{"formula": "hafnium tribromide", "sg": "P63/mcm, no. 193", "xc": "r2SCAN+rVV10", "E_f [eV atom⁻¹]": -1.48}
{"formula": "Os3Be5Si", "sg": "P-62m", "xc": "r²SCAN", "calculated band gap [eV]": 0.00}
{"formula": "Si(BO3)F", "sg": "R3", "xc": "r2SCAN+rVV10", "D_calc [g/cm3]": 2.03, "cohesive energy [eV atom⁻¹]": 6.30}
{"formula": "ferric oxide", "sg": "P6/mmm, no. 191", "xc": "GGA-PBE", "calculated band gap [eV]": 0.00, "experiment": "Fe2O3 (phase not stated): band gap 2.2 eV (bulk)"}
{"formula": "9R-BaGeO3", "sg": "R-3m", "xc": "r²SCAN", "net magnetization [Bohr magnetons per atom]": 0.00}
{"formula": "LiBaAs", "sg": "P63/mmc, no. 194", "xc": "r2SCAN+rVV10", "D_calc [g/cm3]": 4.50, "energy relative to competing phases [meV/atom]": -50, "cohesive energy [eV atom⁻¹]": 3.49}
{"formula": "AgTaS3", "sg": "C2/m", "xc": "r²SCAN", "D_calc [g/cm3]": 6.43, "energy relative to competing phases [meV/atom]": 62, "cohesive energy [eV atom⁻¹]": 4.67, "experiment": "AgTaS3 (phase not stated): density 6.82 g/cm³ (orthorhombic, layered)"}
{"formula": "AgCuBr4", "sg": "P-1", "xc": "r2SCAN+rVV10", "cell volume per atom [Å³/atom]": 25.8}
{"formula": "CrSb3", "sg": "Im-3, no. 204", "xc": "r2SCAN+rVV10", "E_f [eV atom⁻¹]": -0.05}
{"formula": "K2AgP", "sg": "Cmcm, no. 63", "xc": "HSE", "calculated band gap [eV]": 1.83}
{"formula": "CsNiO2", "sg": "Cmcm, no. 63", "xc": "r²SCAN", "calculated band gap [eV]": 0.00}
{"formula": "Mo2CdAs2", "sg": "R-3, no. 148", "xc": "r2SCAN+rVV10", "net magnetization [Bohr magnetons per atom]": 0.00}
{"formula": "phosphorus triiodide", "sg": "P63, no. 173", "xc": "r2SCAN+D4", "cell volume per atom [Å³/atom]": 41.0}
{"formula": "Sr2Fe2O5", "sg": "P4/mmm, no. 123", "xc": "r²SCAN", "calculated direct band gap [eV]": 0.92, "experiment": "Sr2Fe2O5 (Ima2): band gap 2.0 eV (film, optical transmission edge)"}
{"formula": "Fe3Pt", "sg": "Pm-3n, no. 223", "xc": "GGA-PBE", "net magnetization [Bohr magnetons per atom]": 2.18, "experiment": "Fe3Pt (Cu3Au (L1_2) type, ordered, Pm-3m): saturation moment per atom 2.2 μB (extrapolated to 0 K, magnetization)"}
{"formula": "RbAuBr3", "sg": "C2/m, no. 12", "xc": "HSE", "calculated band gap [eV]": 0.80}